When ordered Cd0.5Zn0.5Mo0.5W0.5O4 (P2) is calculated with PET-MAD-S 1.6 (machine-learned potential), the volume is 12 Å³ per atom.
When Cs substituting for K in K2MgZnF6 (I4/mmm) (1 in 6) is calculated with GGA-PBE, the lattice constant a is 5.829 Å, the lattice constant c is 8.237 Å, the mean distance from the doped site to its 12 nearest neighbours is 2.967 Å and the change in volume per atom is 2.342 %.
When Mg-site In (InMg) in MgFeB4 (P6/mmm) (1 out of 4) is calculated with GGA-PBE, the lattice constant a is 3.017 Å, the lattice constant c is 6.779 Å, the mean distance from the doped site to its 12 nearest neighbours is 2.570 Å and the change in volume per atom is 3.485 %.
We ran LDA on ordered PtGe0.5Si0.5 (Pmc21) (remark: doubtful: it includes the strain energy of another functional's geometry) and found that its formation energy is -0.6 eV per atom.
When a neutral Pt-on-Ag antisite (PtAg) in Sr2PtAgAs2 (P-6m2) (24-atom supercell, elemental reference states) is calculated with SevenNet-0 (machine-learned potential), the formation energy is -0.7 eV.
Experiment gives bulk KSnAs (P63mc) a band gap of 0.65 eV (powder, diffuse reflectance). We ran HSE on a (10-10) slab of KSnAs (P63mc) (d_slab = 7.1 Å) and found that its theoretical band gap is 0.8 eV.
In experiments on Nb3Sb (Pm-3n), the Debye temperature is 345 K (by calorimetry). We ran GGA-PBE on Nb3Sb (Pm-3n) and found that its Poisson's ratio (Hill average) is 0.293, its longitudinal speed of sound in a polycrystal is 5.612 km/s, its transverse speed of sound in a polycrystal is 3.034 km/s and its elastic Debye temperature is 380.8 K.
When Ta-site Hf (HfTa) in ordered NaTa0.5Nb0.5O3 (R3) (1 out of 4) is calculated with r²SCAN, the net spin moment of the cell is 1 μB and the largest spin moment on one atom is 0.115 μB.
When Ge-site Sb (SbGe) in Si2CGe (P3m1) (1 out of 9) is calculated with GGA-PBEsol, the lattice constant a is 3.436 Å, the lattice constant c is 5.963 Å, the mean distance from the doped site to its 4 nearest neighbours is 2.482 Å and the change in volume per atom is 1.574 %.
When yttrium platinum antimonide (YPtSb) (F-43m) is calculated with PET-MAD-S 1.6 (machine-learned potential), the formation energy is -1.4 eV per atom.
When a free-standing 2D crystal of HfSnSe3Te (Cm) (1-layer) is calculated with LDA, the density of states within about 0.2 eV of the Fermi level is 0.199 states/eV per atom.
We ran GGA-PBE on a neutral Mo vacancy in MoRu2Co (P4/mmm) (32-atom cell, from the pure elements) and found that its formation energy is 3.0 eV.